Simulation summary

orthorhombic La$_4$AuGe$_3$(001) slab (Pmm2, no. 25) by r2SCAN → adsorption energy of whole NH3 in r2SCAN -0.74 eV
BaGa12O19 (P63/mmc) by r2SCAN → density 6.33 g/cm³, cohesive energy 4.99 eV/atom
orthorhombic CaPt (Cmcm, no. 63), neutral V$_{Ca}$ by r2SCAN → change of the net moment by a vacancy 0.00 μB
rhombohedral Ra$_2$Mg$_{16}$Ga (R3m, no. 160) by r2SCAN → density 2.98 g/cm³, energy above competing phases 32 meV/atom, cohesive energy 1.79 eV/atom, states at Fermi level 0.47 per eV per atom
Zr4Zn2O (C2/m), (31-1) surface by RPBE → adsorption energy of H by RPBE -0.98 eV
monoclinic BiTeO$_4$(31-1) slab (Cc, no. 9) by r2SCAN → surface energy 0.74 J/m²
cubic Fe$_3$Pd (Fm-3m, no. 225) by r2SCAN → shear modulus 68 GPa, Young's modulus 180 GPa
CuCrP2S6 (C2) by HSE06 → calculated least direct gap 1.91 eV
In2SeS (Pmn21) by r2SCAN+rVV10 → density 5.64 g/cm³, energy above competing phases 14 meV/atom, cohesive energy 3.43 eV/atom
NdCu3Fe4O12 (Im-3) by r2SCAN+U → volume 10.2 Å³ per atom [expt.: volume 9.92 Å³/atom (300 K, diffraction)]
tetragonal Fe$_2$Co (I4/mmm, no. 139) by r2SCAN → energy of formation -0.17 eV per atom
rhombohedral Ir$_3$S$_8$ (R-3, no. 148) by r2SCAN+rVV10 → bulk modulus 128 GPa
monoclinic MgZn$_7$Te$_8$O$_{32}$ (C2, no. 5) by r2SCANh → calculated band gap 2.71 eV
tetragonal LiSbSe$_2$ (I4$_1$/amd, no. 141) by r2SCAN+rVV10 → volume 22.7 Å³ per atom
monoclinic Sr$_{23}$CuNb$_4$O$_{32}$ (Cm, no. 8) by r2SCAN → density 4.75 g/cm³, energy above competing phases 67 meV/atom, cohesive energy 5.63 eV/atom
Ba3Al2P4 (Pnma) by r2SCAN → volume 27.4 Å³ per atom
orthorhombic ScCuSi (Pnma, no. 62) by r2SCAN → elongation of the equilibrium shape 1.06, flatness of the equilibrium shape 1.099, share of the equilibrium shape on its main form of face 22 %, mean surface energy of the equilibrium shape 1.60 J/m², formation energy of a 5 nm particle -0.496 eV per atom, sphericity of the equilibrium shape 0.95
monoclinic Ga$_3$SbTe$_3$ (Cm, no. 8) by HSE06 → calculated least direct gap 0.75 eV, calculated band gap with spin-orbit coupling 0.62 eV
orthorhombic PaMnSi (Pnma, no. 62) by r2SCAN → net moment 0.00 μB per atom
GeTe (Cmcm) by r2SCAN+D4 → bulk modulus 25 GPa [expt.: GeTe (rhombohedral, R3m): bulk modulus 38.7 GPa (ceramic, 300 K, derived from ultrasonic sound velocities)]
BaMg3GeN4 (P-1) by HSE06 → volume 13.5 Å³ per atom
rhombohedral Sn$_4$P$_3$(0001) slab (R-3m, no. 166) by r2SCAN+rVV10 → work function 4.66 eV
hexagonal ThMn$_3$Al$_2$ (P6/mmm, no. 191) by r2SCAN → density 6.82 g/cm³, energy above competing phases 47 meV/atom, cohesive energy 4.05 eV/atom, states at Fermi level 0.77 per eV per atom
orthorhombic Cd$_2$ZnS$_3$ (Imm2, no. 44) by r2SCAN+rVV10 → calculated least direct gap 1.74 eV